trigonal MgZn₂O₃ (P3m1), Vac(O) (q = 0) center (next to 4 Zn), under +0.75% of biaxial strain in the (0001) plane ({111} on the underlying cubic axes), 24-atom cell, from the pure elements
functional: PBE+D3(BJ)
remark: doubtful: it includes the strain energy of another functional's geometry
formation energy: 4.30 eV

orthorhombic CsRbSiBrI₅ (Imm2), (010) slab, 4.0 Å film
functional: DFT (PBEsol)
calculated band gap: 1.01 eV

Ga2SeS (P-3m1), sheet, 3 layers
functional: HSEsol
calculated smallest direct gap: 2.386 eV

SnO, In substituting for Sn in a sheet, 12.5% In
functional: DFT (PBEsol)
remark: doubtful: the average over energy may be far from the value at the Fermi level itself, and can even change the other way
density of states within about 0.4 eV of the Fermi level: 0.182 states/eV per atom

orthorhombic ordered Mo₀.₇₅W₀.₂₅Si₂ (Immm), (010) slab, 7.9 Å film
functional: r2SCAN meta-GGA
work function: 4.57 eV

2H-Si, (11-20) slab, 7.6 Å film, hydrogen-capped
functional: LAK
ionization potential: 5.20 eV

trigonal GaAl₂AsSb₂ (P3m1), (11-20) slab, 8.6 Å film
functional: DFT (PBEsol)
electron affinity: 4.12 eV

NiAs-type MoN, (10-10) slab, 10.0 Å film
functional: DFT (PBEsol)
surface energy: 1.67 J/m²

orthorhombic YRu₃B₂ (Cmmm), under -1.6% of biaxial strain in the (10-10) plane
functional: r2SCAN meta-GGA
density of states within about 0.4 eV of the Fermi level: 0.612 states/eV per atom

In2GaSe3 (P1), Cd substituting for Ga (site 2 of 2), 1 in 6
functional: PBE+D3(BJ)
substitution energy: 0.85 eV

Ga2AlP2As (Cm)
functional: PBE0@PBE
calculated smallest direct gap: 3.002 eV

orthorhombic Si₅C (Imm2), (100) slab, 3.5 Å film
functional: DFT (PBE)
ionization potential: 5.19 eV

Sn3Se2S4 (P-1), sheet, 2 layers
functional: PBE+D3(BJ)
ionization potential: 6.40 eV

tetragonal ordered Ge₀.₂₅Si₀.₇₅ (P-4m2), B(Si) center (next to 4 Si), 1 in 24
functional: DFT (PBEsol)
remark: doubtful
substitution energy: 0.53 eV

rhombohedral Sb₂SeTe₂ (R3m), sheet, 2 layers
functional: PBE+D3(BJ)
calculated band gap: 0.37 eV
measured: bulk Sb2SeTe2 (alloy, R-3m): band gap 0.24 eV (300 K, infrared transmission)

monoclinic CuGaSTe (Pm)
functional: PBE+D3(BJ)
volume: 23.7 Å³ per atom